Calculations on Na2Sn2O5 (P4/mmm) with GGA-PBEsol (remark: doubtful) yield a density of states within about 0.2 eV of the Fermi level of 0.063 states/eV per atom. With GGA-PBE, we obtain for lead orthostannate (Pb$_{2}$SnO$_{4}$) (P4$_{2}$/mbc, No. 135) (biaxial ε$_{∥}$ = +2.4%, (100) plane) a lattice constant c of 6.636 Å, a density of 7.608 g/cm³, a mean distance to the nearest neighbour of 2.148 Å, a shortest distance from Sn to its first shell of neighbours of 2.075 Å, a longest distance from Sn to its first shell of neighbours of 2.157 Å and a strain normal to the (100) plane of -3.659 %. When unstrained Pb2SnO4 (PbPb2O4 type, P42/mbc) is measured, a = 8.74, c = 6.31 Å. With r2SCAN+D3(BJ), we obtain for Li2CuBr3 (P-3m1) an electron effective mass of 0.33 m_e. With GGA-PBEsol, we obtain for La$_{2}$In (P6$_{3}$/mmc, No. 194) (biaxial ε$_{∥}$ = +2%, (0001) plane) a density of states within about 0.2 eV of the Fermi level of 1.568 states/eV per atom, an energy relative to the unstrained cell of 7.300 meV/atom and a mean in-plane stress, positive in tension of 1.865 GPa. Calculations on anatase-type tin(IV) oxide (I4$_{1}$/amd, No. 141) (-4.5% (100) biaxial strain, out-of-plane dimension fixed) with rigid-ion Morse (force field) yield an energy relative to the unstrained cell of 77.38 meV/atom and a mean in-plane stress, positive in tension of -23.45 GPa. Calculations on cubic barium titanium oxide (Pm-3m, No. 221) (biaxial ε$_{∥}$ = +1%, (111) plane) with DFT-LDA yield a hole mass (harmonic mean over directions) of 1.122 m_e. With rSCAN, we obtain for NaFeO2 (C2/m) a magnetic moment of 0.00 μB/atom. Measurements on NaFeO2 (R-3m) find a saturation moment per atom of 1.25 μB (in a saturating field, pulsed-field magnetization to 25 T). Calculations on K2NiF4-type SRO214 (biaxial ε$_{∥}$ = -1.6%, (001) plane) with revPBE yield a density of states within about 0.2 eV of the Fermi level of 0.453 states/eV per atom and a largest spin moment on one atom of 0.000 μB. With DFT-LDA, we obtain for Sn3Pb3Si2 (Pmm2) (at 2 GPa) a density of states within about 0.2 eV of the Fermi level of 0.177 states/eV per atom. Calculations on LiI (P63mc) with GGA-PBE yield a lowest optical phonon at the zone centre (negative if imaginary) of 34.63 cm⁻¹. With GGA-PBEsol, we obtain for cubic monostrontium ruthenate (Pm-3m, No. 221) a lattice constant a of 3.906 Å, a density of 6.593 g/cm³ and a mean distance to the nearest neighbour of 2.115 Å. When SrRuO3 (orthorhombic, Pnma) is measured, the density is 6.484 g/cm³. With PET-OMat-S (machine-learned potential), we obtain for Fe$_{3}$In$_{2}$ (R-3m, No. 166) (biaxial ε$_{∥}$ = +0.5%, (0001) plane) a volume of 16.2 Å³/atom.